With WC, we obtain for FePd<sub>3</sub> in R-3m, rhombohedral (lattice fixed to that of Ni<sub>3</sub>Fe) a density of states within about 0.2 eV of the Fermi level of 1.034 states/eV per atom, a mean Fermi velocity of 4.132 10⁵ m/s, a spin polarisation near the Fermi level of 18.40 % and a largest spin moment on one atom of 2.275 μB. When unstrained FePd3 (ordered AuCu3 type, Pm-3m) is measured, the ordered moment is 2.73 μB (for Fe).
Calculations on ordered PbS<sub>0.5</sub>Se<sub>0.5</sub> in P4/mmm, tetragonal (uniaxial [001] strain of +2%) with DFT (PBEsol) yield a volume of 27.5 Å³/atom.
Calculations on GeSi<sub>5</sub>VW<sub>2</sub> in I4mm, tetragonal with PET-OMat-S (machine-learned potential) (remark: without LO-TO splitting) yield a highest zone-center phonon of 405 cm-1.
Calculations on ordered W<sub>0.5</sub>Mo<sub>0.5</sub>O<sub>3</sub> in Pm, monoclinic (+3% biaxial strain in (001), no Poisson relaxation) with rVV10 yield a mean in-plane stress, positive in tension of 7.357 GPa.